Calculated properties

SCAN predicts that tetragonal HgPtSeTe (P4/mmm) has a mean density of states in a window of roughly ±0.2 eV centred on E_F of 0.486 states/eV per atom and an average electron speed at the Fermi level of 9.355 10⁵ m/s. PBEsol predicts that tetragonal C2InLu6Zn (P4/mmm) has a mean density of states in a window of roughly ±0.2 eV centred on E_F of 0.693 states/eV per atom. PBE predicts that rhombohedral NiSi4V (R-3m) (on the lattice of TiNiSi4) has a mean density of states in a window of roughly ±0.2 eV centred on E_F of 0.547 states/eV per atom. LDA gives rhombohedral Hf3N5V2 (R-3m) (+3% biaxial strain in the (0001) plane) a mean density of states in a window of roughly ±0.2 eV centred on E_F of 0.546 states/eV per atom. LAK predicts that rhombohedral HfSi2Ta (R-3m) has a mean density of states in a window of roughly ±0.2 eV centred on E_F of 0.478 states/eV per atom and an average electron speed at the Fermi level of 5.219 10⁵ m/s. rSCAN predicts that Sn5Ge3 (Cm) (+3% uniaxial strain along [010], other dimensions held) has a mean density of states in a window of roughly ±0.2 eV centred on E_F of 0.059 states/eV per atom. WC predicts that Ga3N2As (Imm2) has a mean density of states in a window of roughly ±0.2 eV centred on E_F of 0.052 states/eV per atom. PBEsol gives ZrSi (Pnma) (on the lattice of TiSi) a mean density of states in a window of roughly ±0.2 eV centred on E_F of 0.213 states/eV per atom. PBEsol predicts that orthorhombic Ge2HfNi (Pmn2_1) has a mean density of states in a window of roughly ±0.2 eV centred on E_F of 0.383 states/eV per atom. revTPSS predicts that MnSbO3 (R3m) (-2% biaxial strain in the (0001) plane) (remark: doubtful) has a mean density of states in a window of roughly ±0.2 eV centred on E_F of 0.132 states/eV per atom and a near-E_F spin polarization of 99.99 %. PBE predicts that cubic GeInNi2 (Fm-3m) has a mean density of states in a window of roughly ±0.2 eV centred on E_F of 0.415 states/eV per atom and an average electron speed at the Fermi level of 5.811 10⁵ m/s. LDA (VWN) gives rhombohedral Ge2Pb3 (R-3m) a mean density of states in a window of roughly ±0.2 eV centred on E_F of 0.524 states/eV per atom. r²SCAN predicts that monoclinic PtReS4 (P2/m) has a mean density of states in a window of roughly ±0.2 eV centred on E_F of 0.497 states/eV per atom. PBEsol gives tetragonal Rh2TiW (P4/mmm) a mean density of states in a window of roughly ±0.2 eV centred on E_F of 0.874 states/eV per atom and an average electron speed at the Fermi level of 3.916 10⁵ m/s. PBE+D3(BJ) gives monoclinic PtS4Ta (P2/m) (on the lattice of VPtS4) a mean density of states in a window of roughly ±0.2 eV centred on E_F of 0.575 states/eV per atom. LDA (VWN) gives TaNbS3Se (P3m1) (+0.8% biaxial strain in the (0001) plane) a mean density of states in a window of roughly ±0.2 eV centred on E_F of 0.851 states/eV per atom. PBE predicts that cubic AgCu2In (F-43m) (at 8 GPa) has a mean density of states in a window of roughly ±0.2 eV centred on E_F of 0.264 states/eV per atom and an average electron speed at the Fermi level of 12.95 10⁵ m/s. LDA predicts that trigonal Ge2Pd3Pt2Sn3 (P3m1) (at 6 GPa) has a mean density of states in a window of roughly ±0.2 eV centred on E_F of 0.434 states/eV per atom. LDA gives alpha-Sn (Fd-3m) (+0.75% biaxial strain in the (001) plane) a mean density of states in a window of roughly ±0.2 eV centred on E_F of 0.059 states/eV per atom, a total energy per atom referenced to zero strain of 0.849 meV per atom and an average of the two in-plane principal stresses (tension taken as positive) of 0.490 GPa. LDA gives PdPb2 (I4/mcm) (+1.5% biaxial strain in the (001) plane) a mean density of states in a window of roughly ±0.2 eV centred on E_F of 0.517 states/eV per atom. LAK predicts that cubic Ga2LiPd (Fm-3m) has a mean density of states in a window of roughly ±0.2 eV centred on E_F of 0.217 states/eV per atom and an average electron speed at the Fermi level of 11.13 10⁵ m/s. MS2 gives hexagonal Sn3Zn (P6_3/mmc) a mean density of states in a window of roughly ±0.2 eV centred on E_F of 0.452 states/eV per atom. LDA gives AuBiAsBr (R3m) (-0.8% uniaxial strain along [1-100]) a mean density of states in a window of roughly ±0.2 eV centred on E_F of 0.133 states/eV per atom. PBEsol predicts that rhombohedral N2TiZr (R-3m) has a mean density of states in a window of roughly ±0.2 eV centred on E_F of 0.388 states/eV per atom. r²SCAN gives rhombohedral Ge3Si5Sn2 (R3m) (at 2 GPa) a mean density of states in a window of roughly ±0.2 eV centred on E_F of 0.185 states/eV per atom. LDA predicts that face-centered cubic Co has a mean density of states in a window of roughly ±0.2 eV centred on E_F of 1.178 states/eV per atom, an average electron speed at the Fermi level of 3.647 10⁵ m/s, a near-E_F spin polarization of -64.48 % and a largest local magnetic moment (spin contribution) of 1.586 μ_B. Experimentally, Co (cubic close-packed (fcc), nanocrystalline, Fm-3m) has an ordered moment of 1.8 μB (film, 21.6 nm, for Co, 300 K, SQUID magnetometry). PBEsol predicts that orthorhombic NbW (Cmmm) (at 6 GPa) has a mean density of states in a window of roughly ±0.2 eV centred on E_F of 0.591 states/eV per atom. SCAN gives monoclinic IrPtSi4Ti2 (Pm) a mean density of states in a window of roughly ±0.2 eV centred on E_F of 0.433 states/eV per atom. GFN1-xTB (tight binding) predicts that hexagonal GeSi (P6_3/mmc) has a mean density of states in a window of roughly ±0.2 eV centred on E_F of 0.469 states/eV per atom, an average electron speed at the Fermi level of 6.433 10⁵ m/s and a relative energy vs. the I-4m2 polymorph of -53.01 meV per atom. PBEsol predicts that rhombohedral CoFe (R-3m) (on the lattice of FePd) has a mean density of states in a window of roughly ±0.2 eV centred on E_F of 1.248 states/eV per atom, an average electron speed at the Fermi level of 2.597 10⁵ m/s, a near-E_F spin polarization of -73.42 % and a largest local magnetic moment (spin contribution) of 2.745 μ_B. Experiment gives unstrained CoFe (Pm-3m) an ordered moment of 2.9 μB (for Fe, ordered alloy, neutron diffraction and magnetometer). WC predicts that rhombohedral Co3Fe3Si2 (R3m) (+1% biaxial strain in the (0001) plane) has a mean density of states in a window of roughly ±0.2 eV centred on E_F of 0.530 states/eV per atom, a near-E_F spin polarization of -15.41 % and a largest local magnetic moment (spin contribution) of 2.640 μ_B. WC gives WSi2 (Fm-3m) a mean density of states in a window of roughly ±0.2 eV centred on E_F of 0.734 states/eV per atom and an average electron speed at the Fermi level of 4.985 10⁵ m/s.